DFT results

| compound | symmetry | case | method | result | observed |
|---|---|---|---|---|---|
| A15 Nb3Pt | Pm-3n, no. 223 | (110) plane strained biaxially by -3%, remaining dimensions unchanged | HSE06 | density of states within about 0.2 eV of the Fermi level 0.899 states/eV per atom; energy relative to the unstrained cell 52.38 meV/atom; mean in-plane stress, positive in tension -17.55 GPa | - |
| LaY3Ag4O4 | I4mm, no. 107 | biaxial ε∥ = -1%, (100) plane | MACE-MPA-0 (machine-learned potential) | volume 19.1 Å³/atom | - |
| TiNb2Pb | P4_2/mmc, no. 131 | - | LDA | density of states within about 0.2 eV of the Fermi level 1.639 states/eV per atom; largest spin moment on one atom 0.000 μB | - |
| Ir3Co4 | Immm | at 3 GPa | BEEF-vdW | net moment 0.74 μB/atom | - |
| L12 Pt3Sn | Pm-3m, no. 221 | - | revTPSS | volume 16.0 Å³/atom | volume 16.00 Å³/atom (diffraction) |
| Ag2Cu5 | I4/mmm, no. 139 | - | HSE06 | energy of formation 0.04 eV/atom | - |
| SrAg2SiTe4 | I222, no. 23 | - | SOGGA | energy of formation -0.41 eV/atom | - |
| Y3Pd2Mg | P4/mmm, no. 123 | - | HSE06 | density of states within about 0.2 eV of the Fermi level 0.662 states/eV per atom | - |
| MoMnAs | F-43m, no. 216 | - | PBEsol+DMFT | largest lasting moment of a d shell in the paramagnet 0.128 μB; largest instantaneous moment of a d shell 1.877 μB; mass enhancement of the quasiparticles 1.251 | - |
| Mg7Ga | P-6m2 | - | MACE-MPA-0 (machine-learned potential) | elastic constant C44 16.39 GPa; Poisson's ratio (Hill average) 0.299; longitudinal speed of sound in a polycrystal 5.229 km/s; transverse speed of sound in a polycrystal 2.799 km/s; elastic Debye temperature 332.6 K | - |
| InGe | F-43m, no. 216 | - | AM05 | density of states within about 0.2 eV of the Fermi level 0.680 states/eV per atom; mean Fermi velocity 6.876 10⁵ m/s; elastic constant C11 40.27 GPa; elastic constant C12 43.55 GPa; elastic constant C44 -0.69 GPa | - |
| CoPt2Ni8 | C2/m, no. 12 | biaxial ε∥ = +1%, (010) plane | r²SCAN | net moment 0.77 μB/atom | - |